Cr2Te3 [R-3] (on the lattice of Ti2Te3) was studied in DFT (PBEsol), where its total magnetic moment per atom equals 1.2 Bohr magnetons per atom. Measurements on unstrained CrTe1.5 (alloy, P-31c) find a saturation moment per atom of 0.72 μB (5 K, magnetisation isotherm).